Calculated properties

Crystal, Space group, System, expt., Theory, Remark, Result
Sr2CrSbO6, C2/m, -, -, HSE, -, magnetic moment per atom 0.30 Bohr magnetons per atom
ordered Al0.5In0.5O, I4mm, "ε_[110] = -2%, uniaxial", -, r²SCAN, -, average volume per atom 14.8 Å³ per atom
ordered GaSe0.5S0.5, R3m, -, "GaSe0.5S0.5 (alloy, layered hexagonal, P63/mmc): highest zone-centre phonon = 340 cm⁻¹ (Raman spectroscopy)", r2SCAN+D3(BJ), without LO-TO splitting, highest Γ-point phonon frequency 349 cm-1
Nb2RuMo, Pmmm, -, -, WC, -, density of states within about 0.2 eV of the Fermi energy 0.777 states/eV per atom; Fermi-surface average of v_F 3.995 10⁵ m/s
Be4Se3O, P-43m, -, -, r2SCAN+rVV10, -, conduction-band effective mass 0.39 m_0
YBO2Se, Cmc21, -, -, r2SCAN+D3(BJ), -, conduction-band effective mass 1.16 m_0
B2 CoGa, -, under 3 GPa, -, r²SCAN, -, incompressibility 215 GPa
rhombohedral bismuth telluride, R-3m, under 4.5 GPa, Bi2Te3 (R-3m) at ambient pressure: volume = 33.87 Å³/atom (diffraction), GFN1-xTB (tight binding), -, average volume per atom 28.6 Å³ per atom
Na3Li3TePo2, Imm2, "+2.25% uniaxial strain along [001], other dimensions held", -, PBEsol+SOC, -, theoretical band-gap energy 1.08 eV
HfTi2Te6, P-31m, -, -, HSE06+D3(BJ), without LO-TO splitting, highest Γ-point phonon frequency 285 cm-1
Ag2InGaSSe3, P1, -, -, r2SCANh, -, average volume per atom 25.4 Å³ per atom
phi-AgIn2, I4/mcm, ε_biax = -4.5% in the (110) plane, unstrained AgIn2 (I4/mcm): volume = 22.17 Å³/atom (diffraction), HISS, -, average volume per atom 21.5 Å³ per atom